Task: estimate the DFT-PBE result for trigonal sodium titanium oxide (NaTi2O3) in P-3m1, #164 (-1.2% [11-20] uniaxial strain).
Answer: lattice constant a 3.058 Å, lattice constant c 7.826 Å, density 4.404 g/cm³, mean distance to the nearest neighbour 2.142 Å, shortest distance from Ti to its first shell of neighbours 2.092 Å and longest distance from Ti to its first shell of neighbours 2.108 Å

Q: What does DFT-PBEsol give for orthorhombic rhenium ruthenium platinum silicide (Re2RuPtSi2) in Pmn21, #31 (+1.6% biaxial strain parallel to (010))?
A: The lattice constant a is 4.004 Å, the lattice constant b is 5.723 Å, the lattice constant c is 7.203 Å, the density is 14.58 g/cm³, the mean distance to the nearest neighbour is 2.382 Å and the shortest distance from Re to its first shell of neighbours is 2.441 Å.

Task: estimate the DFT-PBE result for hexagonal Zr-Cu-Pb compound Zr5CuPb3 in P63/mcm, #193.
Answer: lattice constant a 8.784 Å, lattice constant c 5.956 Å, density 9.524 g/cm³, mean distance to the nearest neighbour 2.866 Å, shortest distance from Pb to its first shell of neighbours 2.998 Å and longest distance from Pb to its first shell of neighbours 3.710 Å

Task: estimate the DFT-PBE result for tetragonal barium titanium tin oxide (Ba2TiSnO6) in P4/mmm, #123 (+0.75% biaxial strain parallel to (001)).
Answer: lattice constant a 5.846 Å, lattice constant c 4.104 Å, density 6.359 g/cm³, mean distance to the nearest neighbour 2.203 Å, shortest distance from Sn to its first shell of neighbours 2.052 Å and longest distance from Sn to its first shell of neighbours 2.124 Å

Task: estimate the DFT-PBEsol result for rhombohedral lithium tantalum niobium oxide (Li2TaNbO6) in R-3, #148 (+2% biaxial strain parallel to (0001)).
Answer: lattice constant a 5.269 Å, lattice constant c 13.53 Å, density 5.875 g/cm³, mean distance to the nearest neighbour 1.999 Å, shortest distance from Li to its first shell of neighbours 2.051 Å and longest distance from Li to its first shell of neighbours 2.051 Å

Q: What does DFT-PBEsol give for TiRuIrAl in P4mm (+2% uniaxial strain along [110])?
A: The lattice constant a is 3.065 Å, the lattice constant c is 5.952 Å, the density is 10.94 g/cm³, the mean distance to the nearest neighbour is 2.591 Å, the shortest distance from Al to its first shell of neighbours is 2.596 Å and the longest distance from Al to its first shell of neighbours is 3.065 Å.

Q: What does DFT (r2SCAN) give for A15 V3Si?
A: The lattice constant a is 4.682 Å, the density is 5.853 g/cm³, the mean distance to the nearest neighbour is 2.410 Å, the shortest distance from V to its first shell of neighbours is 2.341 Å and the longest distance from V to its first shell of neighbours is 2.867 Å.
Measurements on it find a = 4.722 Å (A15, with 0.25% Fe, Mn) and a density of 5.7 g/cm³ (298 K).

Task: estimate the DFT (r2SCAN) result for In2AlAs3 in Pm (+2.4% uniaxial strain along [100]).
Answer: lattice constant a 7.474 Å, lattice constant b 4.180 Å, lattice constant c 10.27 Å, density 4.981 g/cm³, mean distance to the nearest neighbour 2.541 Å and shortest distance from In to its first shell of neighbours 2.611 Å

Q: What does DFT (r2SCAN) give for orthorhombic hafnium titanium nitride (HfTi3N2) in Pmn21, #31?
A: The lattice constant a is 3.084 Å, the lattice constant b is 10.07 Å, the lattice constant c is 5.048 Å, the density is 7.415 g/cm³, the mean distance to the nearest neighbour is 2.103 Å and the shortest distance from Ti to its first shell of neighbours is 2.078 Å.

Q: What does DFT-PBE give for trigonal Ga5In3N4As4 in P3m1, #156 (+0.75% [1-100] uniaxial strain)?
A: The lattice constant a is 3.771 Å, the lattice constant c is 25.10 Å, the density is 5.665 g/cm³, the mean distance to the nearest neighbour is 2.232 Å, the shortest distance from In to its first shell of neighbours is 2.170 Å and the longest distance from In to its first shell of neighbours is 2.618 Å.

Task: estimate the DFT-PBEsol result for tetragonal Cu4LiPAs2 in P4/mmm, #123 (at p = 8 GPa).
Answer: lattice constant a 3.403 Å, lattice constant c 11.24 Å, density 5.637 g/cm³, mean distance to the nearest neighbour 2.325 Å, shortest distance from As to its first shell of neighbours 2.320 Å and longest distance from As to its first shell of neighbours 2.413 Å

Q: What does DFT (r2SCAN) give for tetragonal rubidium copper oxide (RbCuO) in I4/mmm, #139 (input structure in space group I4/mmm)?
A: The lattice constant a is 9.495 Å, the lattice constant c is 5.824 Å, the density is 4.175 g/cm³, the mean distance to the nearest neighbour is 2.167 Å and the shortest distance from Cu to another atom is 1.827 Å.
When RbCuO (I4/mmm) is measured, a = 9.541, c = 5.812 Å (diffraction).

Q: What does DFT-PBEsol give for rutile IrO2 (at p = 2 GPa)?
A: The lattice constant a is 4.472 Å, the lattice constant c is 3.161 Å, the density is 11.78 g/cm³, the mean distance to the nearest neighbour is 1.954 Å, the shortest distance from Ir to its first shell of neighbours is 1.954 Å and the longest distance from Ir to its first shell of neighbours is 1.990 Å.
Experimentally, IrO2 (P42/mnm) at ambient pressure has a density of 11.7 g/cm³. Experimentally, IrO2 (rutile, P42/mnm) at ambient pressure has a = 4.505, c = 3.159 Å.

Q: What does DFT-PBEsol give for monoclinic Al4P3As in Pm, #6 (+1.5% biaxial strain parallel to (100))?
A: The lattice constant a is 9.517 Å, the lattice constant b is 3.964 Å, the lattice constant c is 9.708 Å, the density is 2.667 g/cm³, the mean distance to the nearest neighbour is 2.389 Å and the shortest distance from Al to its first shell of neighbours is 2.370 Å.

Q: What does DFT-PBEsol give for orthorhombic scandium aluminum nitride (Sc2AlN3) in Immm, #71?
A: The lattice constant a is 3.061 Å, the lattice constant b is 4.419 Å, the lattice constant c is 9.157 Å, the density is 4.261 g/cm³, the mean distance to the nearest neighbour is 2.126 Å and the shortest distance from Sc to its first shell of neighbours is 2.160 Å.

Task: estimate the DFT (LDA) result for trigonal Co-Ag-Cu compound Co2Ag3Cu11 in P3m1, #156.
Answer: lattice constant a 2.580 Å, lattice constant c 33.17 Å, density 9.903 g/cm³, mean distance to the nearest neighbour 2.497 Å, shortest distance from Cu to its first shell of neighbours 2.454 Å and longest distance from Cu to its first shell of neighbours 2.700 Å

Task: estimate the DFT-PBE result for tetragonal strontium ruthenium oxide (SrRuO3) in I4/mcm, #140 (+1% biaxial strain parallel to (001)).
Answer: lattice constant a 5.609 Å, lattice constant c 7.968 Å, density 6.270 g/cm³, mean distance to the nearest neighbour 2.118 Å, shortest distance from Ru to its first shell of neighbours 1.992 Å and longest distance from Ru to its first shell of neighbours 2.013 Å
Experimentally, unstrained SrRuO3 (orthorhombic perovskite, Pnma) has a density of 6518 kg/m³.

Task: estimate the DFT-PBEsol result for monoclinic sodium silver indium sulfide (NaAgIn2S4) in C2/m, #12.
Answer: lattice constant a 14.55 Å, lattice constant b 3.766 Å, lattice constant c 6.457 Å, density 5.043 g/cm³, mean distance to the nearest neighbour 2.650 Å and β of the conventional cell 114.5 °

Q: What does DFT-PBE give for wurtzite AlN in P63mc?
A: The lattice constant a is 3.129 Å, the lattice constant c is 5.016 Å, the density is 3.201 g/cm³ and the mean distance to the nearest neighbour is 1.902 Å.
Measurements on it find a = 3.111, c = 4.978 Å and a density of 3.26 g/cm³ (wurtzite, 300 K).

Q: What does PBE+U give for monoclinic strontium lanthanum cobalt oxide (SrLa2Co2O7) in Cm, #8?
A: The lattice constant a is 5.496 Å, the lattice constant b is 5.480 Å, the lattice constant c is 10.70 Å and the β of the conventional cell is 104.7 °.

Task: estimate the DFT (r2SCAN) result for hexagonal Ru-Pt compound RuPt in P-6m2, #187.
Answer: lattice constant a 2.754 Å, lattice constant c 4.406 Å, density 16.99 g/cm³, mean distance to the nearest neighbour 2.717 Å, shortest distance from Pt to its first shell of neighbours 2.717 Å and longest distance from Pt to its first shell of neighbours 2.754 Å

Q: What does DFT-PBE give for orthorhombic niobium molybdenum nitride (Nb7MoN8) in Pmm2, #25 (+1.6% biaxial strain parallel to (010))?
A: The lattice constant a is 3.019 Å, the lattice constant b is 11.03 Å, the lattice constant c is 5.227 Å, the density is 8.187 g/cm³, the mean distance to the nearest neighbour is 2.215 Å and the shortest distance from N to its first shell of neighbours is 2.199 Å.

Q: What does DFT-PBE give for orthorhombic barium iron sulfide (BaFe2S3) in Cmcm, #63 (+0.75% [100] uniaxial strain) (remark: doubtful)?
A: The lattice constant a is 8.820 Å, the lattice constant b is 10.68 Å, the lattice constant c is 5.174 Å, the density is 4.704 g/cm³, the mean distance to the nearest neighbour is 2.354 Å and the shortest distance from Fe to its first shell of neighbours is 2.170 Å.
In the lab, BaFe2S3 (orthorhombic two-leg ladder structure, Cmcm) shows a = 8.778, b = 11.233, c = 5.288 Å (single crystal, 300 K, single-crystal X-ray diffraction, on the paper's own axes).

Q: What does DFT-PBE give for monoclinic Ni5Ir3Ge2Si6 in Pm, #6 (-1% biaxial strain parallel to (001))?
A: The lattice constant a is 5.237 Å, the lattice constant b is 3.447 Å, the lattice constant c is 11.95 Å, the density is 9.112 g/cm³, the mean distance to the nearest neighbour is 2.341 Å and the shortest distance from Ni to its first shell of neighbours is 2.277 Å.